DFT results

formula, symmetry, system, functional, V/N [Å³ per atom], experiment
cubic I₃PbRb, "Pm-3m, no. 221", -, PBE+D3, 50.0, -
CuO₄Sn₃, "P4mm, no. 99", +1% biaxial strain parallel to (001), rev-vdW-DF2, 16.9, -
H12CuSnN2O6, P-1, -, SevenNet-0+D3(BJ) (machine-learned potential), 7.6, volume 7.88 Å³/atom (diffraction)
BaCr₂HfO₇, "Imma, no. 74", -, PET-OMat-S (machine-learned potential), 12.5, -